Within WC, LaRh2GaGe in I4mm, tetragonal is found to have a mean density of states in a window of roughly ±0.2 eV centred on EF of 0.509 states/eV per atom.
Within PET-OMat-S (machine-learned potential), SrCaMg3Ga in R3m is found to have a highest Γ-point phonon frequency of the simulation cell of 298.3 cm-1 and an E_mix (ref. Ca2Mg3Ga and Sr2Mg3Ga, both R-3m) of 1.584 meV/atom.
Within r2SCAN meta-GGA, Rb3Na3As2 in R-3m, rhombohedral is found to have a formation energy of -0.43 eV atom⁻¹.
Li2BaCdSb2 in C2/m was studied in r2SCAN meta-GGA, where its calculated E_gap equals 0.29 eV.
Ti4MoAl in P4/mmm, tetragonal was studied in r²SCAN+rVV10, where its average volume per atom equals 16.3 Å^3/atom.
Within r2SCAN meta-GGA, AgCd2GaSe4 in Pmn21, orthorhombic (on the lattice of AgCd2GaS4) is found to have a lowest optical phonon frequency at Γ (imaginary shown as negative) of -25.93 cm-1.
Cs3K3BrCl2I3 in Cm was studied in PET-OMAD-S (machine-learned potential), where its polycrystalline shear modulus in the Voigt-Reuss-Hill approximation equals 5.68 GPa, its E_Hill equals 14.75 GPa, its highest Γ-point phonon frequency of the simulation cell equals 113.4 cm-1, its E_mix (ref. CsKBrI and CsKClI, both R3m) equals 0.871 meV/atom, its ν_VRH equals 0.298 and its longitudinal sound speed in the polycrystalline material equals 2.408 km/s.
LaTaO4 (lanthanum tantalate) in P2/c, monoclinic was studied in GGA-PBEsol (remark: without LO-TO splitting), where its highest-frequency Γ mode without LO–TO splitting equals 780 cm-1. When LaTaO4 (P21/c) is measured, the highest zone-centre phonon is 832 cm⁻¹ (polycrystal, 97.5% dense, infrared reflectivity fit).
PtS (platinum(II) sulfide) in P42/m, tetragonal (-1.5% uniaxial strain along [110]) was studied in TPSSh, where its calculated minimum vertical band gap equals 1.031 eV. In experiments on unstrained PtS (tetragonal, B17, P42/mmc), the optical gap is 0.8 eV (polycrystal).
Sr2IrZn in R3m, rhombohedral was studied in MS1, where its mean density of states in a window of roughly ±0.2 eV centred on EF equals 0.705 states/eV per atom.
MgYNi2Si2 in P-3m1, trigonal was studied in r2SCAN meta-GGA, where its ab-plane electron-phonon resistivity at 300 K equals 16.49 μΩ cm, its ρph(300 K) along c equals 42.11 μΩ cm, its electron-phonon coupling strength λ equals 0.522 and its electronic mean free path at T = 300 K equals 5.976 nm.
Within RPA@r²SCAN, ScRhH6 in R-3m, rhombohedral is found to have a formation energy of -0.18 eV atom⁻¹.
NbCoIrSi2 in I-4m2, tetragonal was studied in r2SCAN meta-GGA, where its crystallographic density Dx equals 9.607 g/cm^3, its average nearest-neighbor distance equals 2.410 Å, its unit cell dimension a equals 3.736 Å, its unit-cell edge length c equals 9.910 Å and its mean distance between the iridium site and the 4 closest atoms equals 2.295 Å.
TiNb2MoN4 in P3m1, trigonal was studied in r2SCAN meta-GGA, where its bulk elastic modulus equals 322 GPa.
Within HSE06 hybrid DFT, spinel zinc gallate (+3% uniaxial strain along [110], other dimensions held) is found to have a calculated E_gap of 4.08 eV.
Cs2SrCaBr6 in Fm-3m, cubic was studied in GGA-PBEsol, where its calculated minimum vertical band gap equals 4.270 eV.
Within MACE-MPA-0 (machine-learned potential), Cs2CaCl2I2 in I4/mmm, tetragonal is found to have an average volume per atom of 42.2 Å^3/atom.
V8NiPd in Cmmm, orthorhombic was studied in r²SCAN+rVV10, where its average volume per atom equals 13.0 Å^3/atom.
Within GGA-PBEsol, InAl2NP2 in I-4m2, tetragonal (remark: without LO-TO splitting) is found to have a highest-frequency Γ mode without LO–TO splitting of 483 cm-1.
CaMgTi4O8 in Amm2, orthorhombic was studied in r2SCAN meta-GGA, where its avg. distance from Mg to its 6 NNs equals 2.187 Å.
Within PET-OMAD-S (machine-learned potential), Ca3Sn2Cu2As4 in P-3m1 (remark: without LO-TO splitting) is found to have a highest-frequency Γ mode without LO–TO splitting of 236 cm-1.
Within HSE06 hybrid DFT, Pb2Cd2S3Se in R-3m (+3.6% shear strain between [1-100] and [0001]) is found to have an average nearest-neighbor distance of 2.820 Å, a smallest first-neighbour distance of sulfur of 2.728 Å and a maximum distance from S to its first-shell neighbors of 2.973 Å.
Within r²SCAN+rVV10, SnGe3S4 in Pm, monoclinic (+2.4% biaxial strain in the (001) plane) is found to have an average volume per atom of 22.6 Å^3/atom.
Within GGA-PBEsol, YGeBi in Cmcm is found to have a mean density of states in a window of roughly ±0.2 eV centred on EF of 0.378 states/eV per atom, a polycrystalline shear modulus in the Voigt-Reuss-Hill approximation of 41.16 GPa, an E_Hill of 103.1 GPa, a ν_VRH of 0.252, a longitudinal sound speed in the polycrystalline material of 3.868 km/s and a S-wave velocity of the polycrystalline material of 2.226 km/s.
CsTlAg2Br3Cl in P1 was studied in r2SCAN meta-GGA, where its average volume per atom equals 34.9 Å^3/atom.
BiSb3P4S4 in P1, triclinic was studied in PET-MAD-S 1.6+D3(BJ) (machine-learned potential), where its polycrystalline shear modulus in the Voigt-Reuss-Hill approximation equals 11.74 GPa, its E_Hill equals 29.17 GPa, its highest Γ-point phonon frequency of the simulation cell equals 462.0 cm-1, its E_mix (ref. SbPS and BiPS, both P1) equals -0.992 meV/atom and its ν_VRH equals 0.242.
Within OFR2, NaAuSnSe2 in P2/c, monoclinic is found to have a formation energy of -0.51 eV atom⁻¹.
Within optB88-vdW, Ni7Au in Fm-3m, cubic is found to have a formation energy of 0.08 eV atom⁻¹.
BaGa2H2 in P-3m1, trigonal was studied in GGA-PBEsol (remark: doubtful), where its average nearest-neighbor distance equals 1.880 Å.
Within GGA-PBEsol, V2Al in I4/mmm (remark: without LO-TO splitting) is found to have a highest-frequency Γ mode without LO–TO splitting of 354 cm-1.
Sr3CaN2Cl2 in R-3m was studied in GGA-PBEsol, where its εs equals 22.3.
PtAu2Cu9 in P-3m1, trigonal was studied in optPBE-vdW, where its mean density of states in a window of roughly ±0.4 eV centred on EF equals 0.280 states/eV per atom.